When chromium borate (CrBO₃) (R-3c, #167) is calculated with PBEsol, the largest spin moment on one atom is 2.340 μB.
When beta-cesium tin iodide is calculated with PET-OMat-S+D3(BJ) (machine-learned potential), the volume is 46.4 Å³/atom. Measurements on CsSnI3 (Pnma) find a volume of 43.59 Å³/atom (300 K, diffraction).
We ran HSE06@PBE on Cd₃MgS₂Se₂ (Cm, #8) and found that its calculated smallest direct gap is 2.064 eV.
When Co₂LaSi (R-3m, #166) (on the lattice of LaPt2Si) is calculated with optB86b-vdW, the net magnetic moment is 0.01 μB/atom.
When ReMo₃S₈ (Pmm2, #25) is calculated with GFN1-xTB (tight binding) (remark: doubtful: it relaxed to a cell whose proportions differ from the given one's by over 8%), the lowest optical phonon at the zone centre (negative if imaginary) is 18.29 cm⁻¹.
When RbB₃C₅ (Amm2, #38) is calculated with SevenNet-l3i5 (machine-learned potential), the bulk modulus is 85 GPa.
When ScNb2AsS4 (P-3m1) is calculated with PBE (remark: doubtful), the density of states within about 0.2 eV of the Fermi level is 0.258 states/eV per atom.
We ran PBE on NiCoGeSi (P2₁, #4) (+2.4% uniaxial strain along [100], other dimensions held) and found that its density of states within about 0.2 eV of the Fermi level is 0.493 states/eV per atom, its energy relative to the unstrained cell is 4.852 meV/atom and its uniaxial stress, positive in tension is 5.189 GPa.
We ran PBE+D3(BJ) on CdTeMoO6 (P-421m) (-1.2% biaxial strain in the (001) plane) and found that its strain normal to the (001) plane is 0.916 %.
We ran PET-MAD-S 1.6+D3(BJ) (machine-learned potential) on PtZrS₄ (P2/m, #10) (-2% biaxial strain in the (100) plane) and found that its energy relative to the unstrained cell is 7.058 meV/atom and its mean in-plane stress, positive in tension is -2.812 GPa.
When NiRu (P4/mmm, #123) (+4.5% shear strain between [001] and [100]) is calculated with r2SCAN, the calculated band gap is 0.00 eV.
We ran PBEsol on IrPtSi (F-43m, #216) and found that its density is 15.53 g/cm³, its mean distance to the nearest neighbour is 2.434 Å, its lattice constant a is 5.621 Å and its mean distance from the Ir site to its 4 nearest neighbours is 2.434 Å.
We ran PBE on ordered Ge₀.₇₅Si₀.₂₅O₂ (C2, #5) (-1.6% biaxial strain in the (010) plane) and found that its calculated band gap is 3.62 eV.
We ran revTPSS on SnSi7C8 (R3m) (+2.4% shear strain between [0001] and [1-100]) (remark: doubtful) and found that its mean electron effective mass is 0.48 m_e.
When a nanosheet of BiSbSe₃ is calculated with PBEsol, the mean electron effective mass is 0.12 m_e.
When NbTa₂HfO₈ (Imm2, #44) (-2% uniaxial strain along [010]) is calculated with rev-vdW-DF2, the density of states within about 0.4 eV of the Fermi level is 0.363 states/eV per atom.